{"compound": "Ti2VCu3", "space_group": "P3m1, #156", "method": "WC", "average DOS within approximately ±0.2 eV of the Fermi level [states/eV per atom]": 0.879}
{"compound": "Tl-2201 (Tl-2201)", "space_group": "I4/mmm, #139", "system": "uniaxial strain ε = -1.5% along [001]", "method": "DFT-PBEsol", "cell volume per atom [Å³ per atom]": 15.6, "experimental value": "unstrained Tl2Ba2CuO6 (Cmce): volume 15.87 Å³/atom (diffraction)"}
{"compound": "TaNb2C3", "space_group": "Immm, #71", "system": "-3.6% (100) biaxial strain, out-of-plane dimension fixed", "method": "MACE-MPA-0 (machine-learned potential)", "ΔE vs. the undeformed cell [meV per atom]": 83.67, "half-trace of the in-plane stress tensor (compression negative) [GPa]": -35.32}
{"compound": "Cd3Be3S5Te", "space_group": "P3m1, #156", "method": "DFT-PBEsol", "average DOS within approximately ±0.4 eV of the Fermi level [states/eV per atom]": 0.075}
{"compound": "Y3Sc4N7", "space_group": "C2/m", "system": "C2/m order with 52% unlike pairs", "method": "DFT-PBE", "configurational energy relative to the ordered C2/m structure containing 48% unlike pairs [meV per atom]": 8.471}
{"compound": "EuRu2GaAs", "space_group": "I4mm, #107", "system": "(001) biaxial strain, ε = -0.75%", "method": "DFT-PBE", "cell volume per atom [Å³ per atom]": 18.7}
{"compound": "FeCo2Pd", "space_group": "P4/mmm", "method": "PET-OMat-S (machine-learned potential)", "G_H [GPa]": 76.87, "aggregate Young's modulus Y (VRH) [GPa]": 200.3, "elastic tensor component C11 [GPa]": 234.1, "elastic tensor component C12 [GPa]": 157.1, "elastic tensor component C13 [GPa]": 134.3, "elastic tensor component C33 [GPa]": 211.7}
{"compound": "brunogeierite (iron orthogermanate)", "method": "DFT-PBEsol", "cell length a [Å]": 8.344, "density ρ [g cm⁻³]": 5.678, "average distance from each atom to its closest neighbor [Å]": 1.876, "experimental value": "a = 8.411 Å (spinel), density 5.55 g/cm³ (spinel)"}
{"compound": "Ag2CuAl", "space_group": "P4/mmm", "system": "at 16 GPa", "method": "AM05", "average DOS within approximately ±0.2 eV of the Fermi level [states/eV per atom]": 0.269}
{"compound": "GeHfO4", "space_group": "Cmmm, #65", "method": "DFT-PBE", "bulk modulus K [GPa]": 208, "experimental value": "GeHfO4 (I41/a): bulk modulus 242 GPa (high-pressure angle-dispersive powder X-ray diffraction)"}
{"compound": "ordered Hg0.2Zn0.8S", "space_group": "R3m, #160", "method": "DFT-PBEsol", "lowest q = 0 optical phonon frequency ν_opt (minus sign if imaginary) [cm^-1]": 27.16}
{"compound": "CdI2-type platinum diselenide", "system": "[1-100], [0001] shear strain component = +1.5%", "method": "PBE+D3(BJ)", "average distance from each atom to its closest neighbor [Å]": 2.524, "shortest Pt–neighbor distance in the first coordination shell [Å]": 2.524, "longest center-to-vertex distance in the Pt coordination polyhedron [Å]": 2.529}
{"compound": "Sc2GaAlO6", "space_group": "P-6m2, #187", "system": "under 12 GPa", "method": "DFT-PBE", "CBM effective mass [m_e]": 0.61}
{"compound": "calcite-type cadmium carbonate", "method": "RPBE", "cell volume per atom [Å³ per atom]": 12.5, "experimental value": "volume 11.39 Å³/atom (diffraction)"}
{"compound": "WReS2Se2", "space_group": "P3m1", "method": "optB88-vdW", "formation energy [eV atom⁻¹]": -0.52}
{"compound": "YSc2AlN4", "space_group": "I4/mmm", "system": "-1.2% uniaxial strain along [001]", "method": "PET-MAD-S 1.6 (machine-learned potential)", "cell volume per atom [Å³ per atom]": 11.5}
{"compound": "NdZn2Si2", "space_group": "I4/mmm, #139", "method": "DFT-PBEsol", "density ρ [g cm⁻³]": 6.367, "average distance from each atom to its closest neighbor [Å]": 2.557, "cell length a [Å]": 4.070, "c-axis lattice parameter [Å]": 10.43, "avg. NN distance at the Zn site (4 neighbors) [Å]": 2.489}
{"compound": "TmMnCu12", "space_group": "Fm-3c, #226", "method": "DFT-PBE", "cell volume per atom [Å³ per atom]": 13.8}
{"compound": "β-quartz silica", "system": "uniaxial strain ε = +1.5% along [1-100]", "method": "DFT-HSE06", "theoretical min. direct gap [eV]": 7.535, "experimental value": "unstrained SiO2 (P42/mnm): optical gap 8.75 eV (single crystal, 290 K, optical absorption threshold)"}
{"compound": "Zr6CN5", "space_group": "C2/m, #12", "method": "DFT-PBEsol", "formation energy [eV atom⁻¹]": -1.82}
{"compound": "zincblende silver bromide", "method": "DFT-PBEsol", "isotropic Poisson ratio (VRH)": 0.448, "isotropic aggregate V_P [km/s]": 2.790, "transverse acoustic velocity v_T in polycrystalline form [km/s]": 0.856, "θ_D from elastic constants [K]": 94.61, "experimental value": "AgBr (Fm-3m): Poisson's ratio 0.401 (treated as isotropic solid), longitudinal speed of sound 2.9 km/s, Debye temperature 140 K (calorimetric, Debye fit near T = 0.3 theta)"}
{"compound": "YScAl2N4", "space_group": "Pmm2", "system": "Pmm2 order with 62% unlike pairs", "method": "SevenNet-0 (machine-learned potential)", "cell volume per atom [Å³ per atom]": 11.8}
{"compound": "CrAlO2Cl2", "space_group": "Pmm2, #25", "method": "SCAN", "remark": "doubtful", "directionally averaged hole effective mass (harmonic mean) [m_e]": 1.230}
{"compound": "ordered In0.75Al0.25As", "space_group": "Pmm2, #25", "method": "PET-OMAD-S+D3(BJ) (machine-learned potential)", "θ_D from elastic constants [K]": 250.4}